compound & space group & functional & remark & result & lab value \\
\hline
Au4Cu5 & I4/mmm, #139 & r²SCAN & - & mean Bader effective charge QB of Cu 0.28 e; mean Bader effective charge QB of Au -0.35 e & - \\
GaZnSr3 & Cmcm, #63 & r2SCAN+rVV10 & metallic, and in good metals electrons carry most of the heat & K/G 1.46; longitudinal sound velocity 3.40 km s⁻¹; shear sound velocity 2.03 km s⁻¹; mean acoustic wave velocity 2.25 km s⁻¹; characteristic Debye temperature Θ 208 K; theoretical minimum κL 0.40 W/mK & - \\
ScY4Se5 & I4/m, #87 & r²SCAN & - & Bader volume averaged over Y sites 16.0 Å3; Bader volume averaged over Sc sites 12.4 Å3; Bader volume averaged over Se sites 31.2 Å3 & - \\
V4ZnAlC2 & P-6m2 & r²SCAN & - & E_form -0.51 eV atom⁻¹ & - \\
Rh6MnV & P4/mmm, #123 & r²SCAN & - & plasma frequency ωp 4.43 eV; Fermi-surface rms average of vF 3.45 ×10⁵ m/s; bulk resistivity × electron mean free path 9.85 ×10⁻¹⁶ Ω m²; smallest principal plasma frequency 3.47 eV; largest principal value of ωp 4.84 eV; best-axis ρλ 8.32 ×10⁻¹⁶ Ω m² & - \\
Th2NpN5 & C2/c & r²SCAN & - & electron effective mass for density of states calculations 13 m0; NC (300 K) 1.2e+21 per cm³; gap to the next-higher conduction band 0.00 eV; mh* 1.5 m0; mh* (DOS) 2.3 m0; effective valence band density of states (300 K) 8.5e+19 per cm³ & - \\
Sc3CuGa2 & P-3m1 & r²SCAN & - & EFG tensor eigenvalue Vzz for Cu 0.27 ×10²¹ V/m²; EFG asymmetry parameter η at the Cu site 0.00; magnitude of e²qQ/h at the Cu site 1.44 MHz; highest NQR transition frequency for Cu 0.718 MHz & - \\
CsZr2As3O12 & R-3c, #167 & r²SCAN & - & bulk modulus B0 90 GPa & - \\
Cu5La4BaO12 & P4/m, #83 & r2SCAN+U & - & largest sphere-integrated spin magnetic moment 0.58 μ_B & - \\
ZrNiSi2 & Cmcm & r²SCAN & - & shear modulus 79.8 GPa; Young's modulus 207 GPa; Poisson's ratio ν 0.30; crystallographic density Dx 5.89 g/cm³; bulk modulus of elasticity 169 GPa; universal anisotropy factor AU 0.18 & - \\
Sr2CrNpS6 & P21/c & r²SCAN & - & magnitude of the Cr spin magnetic moment with spin-orbit coupling 2.69 μ_B; magnitude of the Np spin magnetic moment with spin-orbit coupling 2.21 μ_B; total ms (with SOC) 4.90 μB per formula unit & - \\
Zn22Fe3 & C2/m, #12 & r²SCAN & - & DOS at EF 0.26 per eV per atom & - \\
Co2YSi2 & I4/mmm, #139 & r²SCAN & - & spectral width of the indefinite-permittivity range 0.00 eV; ⟨ε2^inter⟩ (800–2500 nm) 31 & - \\
C9H9NO4 & P-1 & r2SCAN+rVV10 shifted to the HSE06 gap & - & n (λ = 589 nm, E at 5° to a) 1.62; index of refraction at 589 nm almost perpendicular to the ab-plane 1.84; refractive index at 589 nm in a direction 18° from the b axis 1.90 & - \\
AlFeIr2 & Fm-3m, #225 & r²SCAN & - & Ir magnetic moment 0.57 μ_B; Fe magnetic moment 3.42 μ_B & - \\
MnF3·3H2O & P2_1/c, #14 & r2SCAN+U+rVV10 & - & mean atomic volume 9.5 A^3/atom & volume = 9.82 Å³/atom (293 K, diffraction) \\